- Ni2Co2FeAl3 [I4mm, No. 107], [100] axis strained uniaxially by +0.8%: EAM (force field) volume 12.7 Å³ per atom
- Gd2O2Te [I4/mmm, No. 139]: DFT-PBE volume 20.1 Å³ per atom; vs expt.: volume 19.67 Å³/atom (diffraction)
- ordered As2S1.5Te1.5 [C2/m, No. 12], pressure: 3 GPa: r2SCAN+D3(BJ) volume 23.1 Å³ per atom
- MgTi2O4 [Fd-3m], at 10 GPa: DFT-PBEsol volume 10.2 Å³ per atom